Within DFT (r2SCAN), LiPRb₂S₄ (Fddd, orthorhombic) is found to have a volume of 27.9 Å³ per atom.

Within hybrid DFT (HSE06), Cd₄SSeTe₂ (I4̄2m, tetragonal) is found to have a computed least direct gap of 1.34 eV.

Within DFT (r2SCAN), Hf₂N₃Y₂ (R3̄m, rhombohedral) is found to have a net magnetic moment of 0.00 μB per atom.

Within diffusion Monte Carlo on cohesion (with LDA's fixed nodes, against r2SCAN), Al₄BaS₇ (Pmn2₁, orthorhombic) is found to have a correction by diffusion Monte Carlo to the cohesive energy of 0.05 eV per atom.

GeO₈Ti₃ (C222, orthorhombic) was studied in DFT (r2SCAN), where its bulk modulus equals 200 GPa.

Within DFT (r2SCAN), VFe4Co (P4/mmm) is found to have a net magnetic moment of 1.74 μB per atom.

γ-Nb4N3 (I4/mmm) was studied in DFT (PBEsol), where its formation energy equals -1.17 eV per atom.

Within DFT (r2SCAN), rock-salt OSr is found to have a density of 5.01 g/cm³, an energy above competing phases of -830 meV/atom and a cohesive energy of 5.29 eV/atom. As measured, OSr (Fm-3m) has a density of 5.009 g/cm³ (rock salt, polycrystal) and a cohesive energy of 239.8 kcal/mol (atomization energy per formula unit).

Within DFT (PBEsol), Al₃MnY₂ (R3̄m, rhombohedral) is found to have a largest atomic moment of 2.94 μB, a magnetisation of 0.29 T, a size of the spin polarisation at Fermi level of 2 % and a lead of parallel spins over the best other order of 9 meV per magnetic atom.

Within DD-r2SCANH with spin-orbit coupling, C₄F₁₂O₅Sb₂ (C2/c, monoclinic) is found to have an excess of the least direct gap over the band gap by DD-r2SCANH of 0.03 eV.

BCaNi₄ (P6/mmm, hexagonal) was studied in DFT (r2SCAN), where its shear modulus equals 66 GPa and its Young's modulus equals 174 GPa.

orthorhombic Bi₂S₃ was studied in rev-vdW-DF2, where its volume equals 27.0 Å³ per atom. As measured, Bi2S3 (Pnma) has a volume of 24.91 Å³/atom (diffraction).

Within r2SCAN+rVV10, the (010) surface of Hg2CdTeS2 (Cmc21) is found to have a surface energy of 0.31 J/m².

Cs₂Ni₃S₄ (Fmmm, orthorhombic) was studied in DFT (r2SCAN), where its shear modulus equals 9 GPa and its Young's modulus equals 25 GPa.

Ba₄Mn₃O₁₀ (Cmce, orthorhombic) was studied in r2SCAN+U, where its largest altermagnetic splitting equals 0.06 eV, its mean altermagnetic splitting equals 0.007 eV and its lead of the best altermagnetic order over the best other equals -0.1 meV per magnetic atom.

Within hybrid DFT (HSE06), BaHgS2 (Pmc21) is found to have a computed least direct gap of 2.04 eV.

Within DFT (r2SCAN), Sr2PtH6 (Cmce) is found to have a shear modulus of 32 GPa and a Young's modulus of 77 GPa.

PPd₅ (C2/m, monoclinic) was studied in DFT (r2SCAN), where its net magnetic moment equals 0.00 μB per atom.

Within DFT (r2SCAN), the (010) surface of BaIn4Te7 (Pmn21) is found to have a surface energy of 0.35 J/m².

Within DFT (r2SCAN), Mn₂S₄Si olivine is found to have a density of 3.21 g/cm³, an energy above competing phases of -5 meV/atom and a cohesive energy of 4.25 eV/atom. Experimentally, Mn2S4Si (phase not stated) has a density of 3.11 g/cm³ (orthorhombic).

pyrochlore Hg₂O₇Ru₂ (double counting: fixed, bands: pbesol, kelvin: 600) was studied in PBEsol+DMFT at 600 K with a fixed double counting, where its magnetic ions' share of the states at the poorer edge of the gap by DMFT, taken as 0 if there is no gap or a wide band sets it equals 0.00 %.

Within DFT (r2SCAN), S₃Y₂ (C2/m, monoclinic) is found to have a bulk modulus of 51 GPa.

BaO₃Sr₂ (Immm, orthorhombic) was studied in DFT (r2SCAN), where its net magnetic moment equals 0.00 μB per atom.

Within DFT (r2SCAN), the (211) surface of Cs2CoF5 (P4/mmm) is found to have a surface energy of 0.28 J/m².